Task: estimate the HSEsol result for CsAcPo2 (R3m).
Answer: theoretical band gap 2.25 eV

Task: estimate the PBE result for Bi₂PdK (#129).
Answer: theoretical band gap 0.00 eV

Q: What does HSE06 give for Li2ZrWO6 (R3)?
A: The theoretical band gap is 4.73 eV.

Task: estimate the r2SCAN result for LiNbO3 (Cm).
Answer: theoretical band gap 2.48 eV
In the lab, LiNbO3 (R3c) shows an optical gap of 3.78 eV.

Task: estimate the r²SCAN+U result for CaFeF6 (P-1).
Answer: theoretical band gap 0.66 eV

Task: estimate the r2SCAN result for CsMn2Sb2 (P-3m1).
Answer: theoretical band gap 0.00 eV

Task: estimate the HSE06 result for niobium(V) oxynitride (#156).
Answer: theoretical band gap 3.20 eV
In the lab, NbON (P21/c) shows a band gap of 2.1 eV (film).

Task: estimate the PBE result for Cr3As (Pm-3n).
Answer: theoretical band gap 0.00 eV

Q: What does r²SCAN+U give for tetragonal sodium gadolinium double tungstate (#82)?
A: The theoretical band gap is 4.43 eV.

Q: What does HSE06 give for HgKBO₃ (#11)?
A: The theoretical band gap is 3.31 eV.

Task: estimate the r²SCAN+rVV10 result for CmTeCl (#129).
Answer: theoretical band gap 0.55 eV

Q: What does PBE give for Ru₅Nb₃ (#65) (NM calculation)?
A: The theoretical band gap is 0.00 eV.

Task: estimate the DD-RSH-CAM result for Ca3BN3 (P4/mmm).
Answer: theoretical band gap 1.76 eV

Task: estimate the HSE06 result for AuRbTe₂ (#127).
Answer: theoretical band gap 1.28 eV

Task: estimate the vdW-DF-cx result for FeOCl-type zirconium nitride iodide.
Answer: theoretical band gap 1.21 eV

Task: estimate the r2SCAN result for Ga₁₄Li₃ (#160).
Answer: theoretical band gap 0.00 eV

Task: estimate the HSE06 result for AsSeS (#43).
Answer: theoretical band gap 1.89 eV

Q: What does HSE06 give for NiNa₂C₂ (#164)?
A: The theoretical band gap is 0.45 eV.

Task: estimate the r²SCAN+U+rVV10 result for YMnO3 (Cc).
Answer: theoretical band gap 0.00 eV
In experiments on YMnO3 (P63cm), the optical gap is 1.35 eV (powder, absorption edge).

Q: What does r2SCAN give for TaScCa₂O₆ (#14)?
A: The theoretical band gap is 4.34 eV.

Q: What does PBEsol give for Li₅CSe₂ (#12)?
A: The theoretical band gap is 2.53 eV.

Q: What does HSE06 give for Mg2NbN3 (Cmc21)?
A: The theoretical band gap is 3.90 eV.

Q: What does r2SCAN give for CrB-type RhTh?
A: The theoretical band gap is 0.00 eV.
In the lab, it shows a band gap of 0 eV (B_f, a metal, no gap).

Task: estimate the r²SCANh result for LaAgO2 (P63/mmc).
Answer: theoretical band gap 4.06 eV